Calculated properties

When the zirconium molybdenum phosphide ZrMoP (P4/nmm, no. 129) is calculated with r2SCAN, the atomic volume is 17.7 Å³/atom.
We ran r2SCAN on the yttrium hafnium nitride Y2Hf3N4 (P-3m1, no. 164) and found that its atomic volume is 14.1 Å³/atom.
When Bi3Se2S (P-3m1, no. 164) is calculated with r2SCAN+D4, the atomic volume is 29.6 Å³/atom.
We ran r2SCAN on the magnesium aluminum germanide MgAl2Ge2 (P-3m1, no. 164) and found that its atomic volume is 19.7 Å³/atom.
We ran r2SCAN on the barium rhodium oxide Ba5Rh6O18 (Im-3, no. 204) and found that its atomic volume is 14.3 Å³/atom.
We ran r2SCAN+rVV10 on BaAu2SnS4 (I222) and found that its atomic volume is 25.9 Å³/atom.
When the zinc titanium nitride ZnTiN2 (P3m1, no. 156) is calculated with r2SCAN, the atomic volume is 10.6 Å³/atom.
When the Ba-La-Rh compound Ba7LaRh3 (Cm, no. 8) is calculated with vdW-DF-cx, the atomic volume is 42.3 Å³/atom.
When chalcopyrite InLiTe2 is calculated with r2SCAN, the atomic volume is 33.8 Å³/atom.
When Cu2SiSe3 (Cc, no. 9) is calculated with r2SCAN, the atomic volume is 20.7 Å³/atom.
We ran HSE06 on Ba3AlSbO7 (I4mm) and found that its atomic volume is 14.6 Å³/atom.
We ran HSE06+D3 on GaSeCl (Pnnm, no. 58) and found that its atomic volume is 24.5 Å³/atom.
We ran r2SCAN on the Dy-Ni-Pb compound Dy6Ni2Pb (Immm, no. 71) and found that its atomic volume is 25.5 Å³/atom.
When SrCo2As2O8 (P-3, no. 147) is calculated with r2SCAN+U, the atomic volume is 15.7 Å³/atom. Experimentally, SrCo2As2O8 (P-1) has a volume of 12.70 Å³/atom (diffraction).
When SrNiSi3 (I4mm) is calculated with PBEsol, the atomic volume is 16.7 Å³/atom.
When the potassium gadolinium copper sulfide KGd2CuS4 (Cmcm, no. 63) is calculated with r2SCAN, the atomic volume is 23.3 Å³/atom.
When tetragonal spinel LiZnNbO4 (P4322) is calculated with r2SCANh, the atomic volume is 10.9 Å³/atom. Measurements on it find a volume of 11.07 Å³/atom (293 K, diffraction).
When the Ti-Re-Rh compound Ti2ReRh (Fm-3m, no. 225) is calculated with r2SCAN, the atomic volume is 14.8 Å³/atom.
When Ag2Pd14Te9 (I4/m) is calculated with r2SCAN, the atomic volume is 19.5 Å³/atom. Measurements on Ag2Pd14Te9 (I4/m) find a volume of 18.98 Å³/atom (diffraction).
When Cd3SbI2Cl (Pm) is calculated with r2SCAN+rVV10, the atomic volume is 35.7 Å³/atom.
When LiNO3 (R-3c, no. 167) is calculated with r2SCAN+rVV10, the atomic volume is 9.2 Å³/atom.
When MgB (R-3m) is calculated with r2SCAN, the atomic volume is 12.6 Å³/atom.
When the rubidium samarium fluoride RbSm3F10 (Fm-3m, no. 225) is calculated with r2SCAN, the atomic volume is 14.9 Å³/atom. In experiments on RbSm3F10 (Fm-3m), the volume is 14.89 Å³/atom (293 K, diffraction).
We ran HSE06+D3 on baddeleyite-type TaON and found that its atomic volume is 10.4 Å³/atom. In experiments on TaON (P21/c), the volume is 10.76 Å³/atom (diffraction).